DFT results

| crystal | symmetry | case | functional | remark | result | observed |
|---|---|---|---|---|---|---|
| ordered W0.5Mo0.5Se2 | Pmmn, orthorhombic | free-standing 2D crystal, 2 layers | DFT (PBEsol) | - | theoretical min. direct gap 1.289 eV | bulk W0.5Mo0.5Se2 (alloy, P63/mmc): smallest direct gap = 1.6 eV (80 K, reflectance) |
| ordered ZnS0.5Se0.5 | Cm, monoclinic | - | DFT (PBE) | - | static ε_r 10.2 | - |
| CuSnO2 | P4mm, tetragonal | - | DFT-LDA | - | density of states within about 0.2 eV of the Fermi energy 0.481 states/eV per atom; mean Fermi speed 3.131 10⁵ m/s | - |
| ordered HfSnS3.5Se0.5 | Cm, monoclinic | neutral Se_S (site 1 of 5), 24-atom cell | r2SCAN meta-GGA | - | average outward displacement of the defect's nearest neighbors 0.008 Å; maximum host-atom displacement Δr_max 0.139 Å | - |
| Ni3Sn4 | C2/m, monoclinic | (001)-oriented surface, 10.2 Å film | DFT (PBE) | - | surface energy per unit area 0.85 J/m² | - |
| TiGeSi | Fdd2, orthorhombic | - | DFT (PBE) | - | density of states within about 0.2 eV of the Fermi energy 0.372 states/eV per atom | - |
| ordered Zr0.5Hf0.5Si | P21/m, monoclinic | In_Si (next to 3 Hf, 2 Si and 4 Zr), 1 in 16 | DFT (PBEsol) | - | a 5.275 Å; unit cell dimension b 3.786 Å; length of lattice vector c 6.931 Å; mean distance between the dopant and its 9 nearest neighbours 2.793 Å; change in average atomic volume 1.906 % | - |
| Mg2Pb | P-3m1, trigonal | neutral Mg_i, 27-atom cell, Mg-rich | LAK | doubtful: it includes the strain energy of another functional's geometry | formation energy E_f 1.38 eV | - |
| SrIr2 | I41/amd, tetragonal | under -1% of biaxial strain in the (001) plane | DFT (PBEsol) | - | density of states within about 0.4 eV of the Fermi energy 0.963 states/eV per atom | - |
| PdNiSi2 | - | slab cut parallel to the (010) plane, about 11 Å thick (on the ordered crystal's own axes), with Ge for the outermost Si | RPBE | - | workfunction 4.42 eV | - |
| TiTaAl6 | Cmmm, orthorhombic | neutral Ti_Al (site 3 of 3), under +1.5% of biaxial strain in the (001) plane ({110} on the underlying tetragonal axes), 32-atom cell, from the pure elements | PET-OMAD-S (machine-learned potential) | - | formation energy E_f 0.41 eV | - |
| CoCuAl | P3m1, trigonal | (11-20)-oriented surface, 6.7 Å film | DFT (PBE) | doubtful | density of states within about 0.2 eV of the Fermi energy 0.781 states/eV per atom | - |
| SrZn2Ag | P4/mmm, tetragonal | - | r2SCAN meta-GGA | - | atomic volume 21.6 Å^3/atom | - |
| NiAs-type PtBi | P63/mmc, hexagonal | (11-20)-oriented surface, 4.3 Å film | DFT-LDA | - | density of states within about 0.2 eV of the Fermi energy 0.468 states/eV per atom | - |
| ordered Hf0.5Zr0.5O2 | Pmmn, orthorhombic | (100)-oriented surface, 5.4 Å film | DFT (PBEsol) | - | average nearest-neighbour interatomic distance 2.068 Å; slab thickness d between the centres of the outermost atoms 3.784 Å; minimum distance between any two atoms 2.023 Å | - |
| Sc9B3InSn2 | P-3m1, trigonal | - | SevenNet-0 (machine-learned potential) | - | atomic volume 20.4 Å^3/atom | - |
| 2H-WTe2 | P63/mmc | sheet, 2 layers | optB88-vdW | - | EA 3.89 eV | - |
| NiCu2 | Immm, orthorhombic | (010)-oriented surface, 5.4 Å film | DFT (PBE) | - | workfunction 4.76 eV | - |
| ordered InSbSe0.5Te2.5 | Cm, monoclinic | (010)-oriented surface, 6.4 Å film | DFT (PBE) | - | EA 4.31 eV | - |
| Bi2Te2Se | R-3m, rhombohedral | free-standing 2D crystal, 3 layers | PBE+D4 | - | VBM depth below vacuum 5.02 eV | - |
| B20 CoSi | P213 | (001) surface, 6.6 Å film | DFT (PBEsol) | - | workfunction 4.59 eV | CoSi (P213): work function = 4.87 eV (polycrystal) |
| monoclinic AlNbO4 | C2/m | - | PET-MAD-S 1.6 (machine-learned potential) | - | atomic volume 11.8 Å^3/atom | - |
| BeAlB | - | slab cut parallel to the (110) plane, about 9 Å thick, with Mg for the outermost Al | DFT (PBE) | doubtful | density of states within about 0.2 eV of the Fermi energy 0.272 states/eV per atom | - |
| CoPdNi | P3m1, trigonal | - | r2SCAN meta-GGA | - | density of states within about 0.4 eV of the Fermi energy 1.005 states/eV per atom; spin polarization P close to the Fermi level -71.49 %; maximum spin magnetic moment on a single atom 2.145 μB | - |
| MoReS4 | Cm, monoclinic | - | PBE+D3(BJ) | - | atomic volume 17.1 Å^3/atom | - |
| antifluorite Rb2S | - | (111)-oriented surface, 4.5 Å film | DFT (PBE) | - | VBM depth below vacuum 2.86 eV | - |
| ordered Mg0.6Zn0.4O | R-3m, rhombohedral | - | HSEsol | - | theoretical max. energy gap near E_F 3.928 eV; theoretical gap between the highest occupied and lowest unoccupied levels 3.928 eV | - |
| B2 NiAl | Pm-3m, cubic | (110)-oriented surface, 10.1 Å film | DFT (PBE) | doubtful: it includes the strain energy of another functional's geometry | surface energy per unit area 1.56 J/m² | - |
| Ti2ZrCN2 | I4mm, tetragonal | (110)-oriented surface, 6.5 Å film | r2SCAN meta-GGA | - | average nearest-neighbour interatomic distance 2.101 Å; slab thickness d between the centres of the outermost atoms 4.558 Å; minimum distance between any two atoms 2.001 Å | - |
| ordered MgSbSe2.5S0.5 | - | free-standing 2D crystal | r2SCAN meta-GGA | doubtful | VBM depth below vacuum 6.24 eV | - |
| NiAg3 | Pm-3m, cubic | - | r2SCAN meta-GGA | - | mean Fermi speed 5.250 10⁵ m/s | - |
| Sr2CN2Cl2 | C2/m, monoclinic | - | DFT (PBEsol) | - | atomic volume 20.7 Å^3/atom | volume = 20.98 Å³/atom (diffraction) |